DFT results

We ran r2SCAN meta-GGA on Zr3TiSi4 (Pm) and found that its average volume per atom is 17.0 A^3/atom.
When TiZrSnS2Se4 (Cm, No. 8) is calculated with BEEF-vdW, the average volume per atom is 26.5 A^3/atom.
We ran r2SCAN meta-GGA on CdHg2ZnS4 (P3m1, No. 156) and found that its average volume per atom is 24.2 A^3/atom.
When WPt (Pmma) is calculated with HISS+SOC, the average volume per atom is 14.9 A^3/atom.
We ran DFT-LDA on Mg2LaZn3 (P6/mmm, No. 191) and found that its average volume per atom is 19.0 A^3/atom.
When Pd2Ag2Zn (I4/mmm, No. 139) is calculated with HSE06 hybrid DFT, the average volume per atom is 15.7 A^3/atom.
We ran r2SCAN meta-GGA on CsCaP (P4/nmm, No. 129) (at 8 GPa) and found that its average volume per atom is 28.3 A^3/atom.
When Ca3Zn3S4Te2 (P3m1) is calculated with PET-OMat-S (machine-learned potential), the average volume per atom is 28.4 A^3/atom.
When ZnMoO4 (P2/c) is calculated with HSE06 hybrid DFT, the average volume per atom is 11.0 A^3/atom. As measured, ZnMoO4 (P-1) has a volume of 14.27 Å³/atom (diffraction).
We ran PET-OMAD-S (machine-learned potential) on CsKLi2ZrS4 (P2, No. 3) and found that its average volume per atom is 26.8 A^3/atom.
When Pb4CdSTe4 (R-3m, No. 166) is calculated with DFT-LDA, the average volume per atom is 29.3 A^3/atom.
We ran HSE06 hybrid DFT on SrAg2Ga (R-3m, No. 166) (-0.8% uniaxial strain along [1-100]) and found that its average volume per atom is 24.9 A^3/atom.